At the DFT-PBEsol level, IrCuZn4Si2 (P-6m2) (remark: doubtful) shows a basal-plane ρe-ph at 300 K of 16.83 μΩ-cm, a phonon contribution to the c-axis resistivity at 300 K of 90.68 μΩ-cm, a λ of 0.854 and an electron mean free path λ (300 K) of 7.015 nm.

According to DFT-HSE06, ZrVAg (P4/nmm) (at 5 GPa) has an average DOS within approximately ±0.2 eV of the Fermi level of 0.597 states/eV per atom.

According to MACE-MPA-0 (machine-learned potential), Ca2Se3Sn (P-3m1, No. 164) has a G_VRH of 28.17 GPa, a VRH Young's modulus of 70.58 GPa, a c11 of 81.90 GPa, a c12 of 25.28 GPa, a c13 of 33.66 GPa and a c33 of 79.44 GPa.

At the WC level, CaMg3Se4 (Pm-3m) shows a ΔEf of -1.43 eV per atom.

According to DFT-r2SCAN, GeO5Y2 (Cmc21, No. 36) has a volume per atom of 13.4 A^3/atom. Experimentally, GeO5Y2 (C2/c) has a volume of 14.09 Å³/atom (300 K, diffraction).

According to SevenNet-0 (machine-learned potential), Se3SiTl2 (P-1, No. 2) (-0.8% biaxial strain in the (001) plane) has a volume per atom of 32.6 A^3/atom.

According to MS0, CsRb2Au3Bi2 (R-3m) has a ΔEf of -0.42 eV per atom.

According to PET-MAD-S 1.6 (machine-learned potential), In2GeS (R-3m) has a lowest optical-branch frequency at the BZ center (negative for an imaginary mode) of 62.21 1/cm.

According to DFT-PBEsol, CdSe2Zn (R3m, No. 160) (+1% biaxial strain in the (0001) plane) has a calculated band-gap energy of 0.62 eV. When unstrained CdSe2Zn (alloy, F-43m) is measured, the band gap is 2.1 eV (experimental value quoted from Adachi's 2009 compilation).

According to PET-OMAD-S+D3(BJ) (machine-learned potential), rock-salt BaTe (Fm-3m, No. 225) has a volume per atom of 40.0 A^3/atom. Experiment gives it a volume of 42.62 Å³/atom (diffraction).

According to r²SCAN+SOC, Hf2N4VZr (P4mm, No. 99) (remark: not the ground state; doubtful) has a largest single-site spin moment (m_max) of 0.090 Bohr magnetons.

According to DFT-r2SCAN, Cu2NiO4Pb (P2/m, No. 10) (remark: not the ground state) has a largest single-site spin moment (m_max) of 1.656 Bohr magnetons.

At the DFT-PBEsol level, AgAl2BaSi (I4mm, No. 107) shows an average DOS within approximately ±0.2 eV of the Fermi level of 0.299 states/eV per atom, a G_VRH of 39.90 GPa, a VRH Young's modulus of 99.91 GPa, a c11 of 99.23 GPa, a c12 of 52.41 GPa and a c13 of 49.14 GPa.

At the DFT-PBEsol level, CrCuTa2 (Fm-3m, No. 225) shows a volume per atom of 14.6 A^3/atom.

According to HISS, CdCu2SeSiTe3 (Cm, No. 8) (-2% uniaxial strain along [100]) has a calculated minimum vertical band gap of 1.741 eV, an E_strained − E_unstrained of 2.368 meV/atom and an applied uniaxial stress (σ > 0 for tension) of -1.437 GPa.

According to DFT-r2SCAN, As4GaIn4P (Imm2, No. 44) (-0.8% uniaxial strain along [010]) has an a of 4.219 Å, a b of 4.194 Å, a unit cell dimension c of 30.09 Å, a calculated density of 5.362 g/cc, a nearest-neighbor distance averaged over all atoms of 2.569 Å and a shortest In–neighbor distance in the first coordination shell of 2.568 Å.

At the DFT-r2SCAN level, N2TaTi (Pmn21, No. 31) shows a calculated density of 8.466 g/cc, a nearest-neighbor distance averaged over all atoms of 1.978 Å, an a of 3.155 Å, a b of 5.593 Å, a unit cell dimension c of 5.710 Å and a mean distance between the titanium site and the 4 closest atoms of 1.997 Å.

According to EAM (force field), MoPd5 (Cmmm) has a volume per atom of 15.3 A^3/atom.

At the DFT-r2SCAN level, BaMgOS (P63mc, No. 186) (on the lattice of BaCdOS) (remark: without LO-TO splitting) shows a maximum zone-center phonon frequency (no LO-TO splitting) of 626 1/cm.

According to DFT-PBEsol, Ag7Ni (Fm-3m, No. 225) has an electrical resistivity at 300 K of 2.9 μΩ-cm.

According to DFT-HSE06, LuS4Ta (C2/c, No. 15) (+1% uniaxial strain along [001]) has a volume per atom of 21.1 A^3/atom.

At the r²SCAN+rVV10 level, Mn3Ge (Fm-3m) shows an average DOS within approximately ±0.2 eV of the Fermi level of 0.822 states/eV per atom, an average Fermi velocity of 3.580 10⁵ m/s, a spin polarisation near the Fermi level of -42.43 % and a largest single-site spin moment (m_max) of 3.534 Bohr magnetons. Experiment gives Mn3Ge (hexagonal, breathing kagome, P63/mmc) an ordered moment of 2.2 μB (for Mn, 10 K, polarized neutron diffraction).

According to r²SCAN+D3(BJ)-ATM, AgSSeY (Cmm2, No. 35) has a volume per atom of 22.9 A^3/atom.

According to DFT-PBEsol, Ga2N4SiSr (I-42m, No. 121) has a lowest optical-branch frequency at the BZ center (negative for an imaginary mode) of 180.5 1/cm, an average high-frequency dielectric constant of 6.410, a κl,avg (300 K) of 14.45 W/m-K, a lattice thermal conductivity perpendicular to the c axis at 300 K of 16.46 W/m-K, a κL,c(300 K) of 10.44 W/m-K and an average κL at 300 K (isotopically pure) of 14.63 W/m-K.

At the HSEsol level, TiAu4Al (Cmmm) shows a calculated band-gap energy of 0.00 eV.

At the PET-MAD-S 1.6 (machine-learned potential) level, Sc3Ru2In3 (P-62m) shows a bulk modulus B0 of 91 GPa.

At the v2-sregTM level, Ca2NBr (R3m) (remark: doubtful) shows a harmonic average of the effective mass of holes over crystal directions of 2.858 m₀.

According to PET-MAD-S 1.6 (machine-learned potential), AsP2Ta3 (Fdd2, No. 43) has a volume per atom of 16.2 A^3/atom.

At the DFT-r2SCAN level, Mg2Zn2Se3Te (Cm) (remark: doubtful) shows an average high-frequency dielectric constant of 7.581 and a mean long-wavelength refractive index of 2.753.

At the vdW-DF-cx level, Zn2PN3 (Cmc21) (remark: doubtful: it includes the strain energy of another functional's geometry) shows a ΔEf of -0.49 eV per atom.

According to AM05, B2FeIrSr (I-4m2, No. 119) has a magnetization M of 0.10 μB per atom.

At the DFT-PBEsol level, BrLiSZn (P3m1, No. 156) shows a ΔEf of -1.17 eV per atom.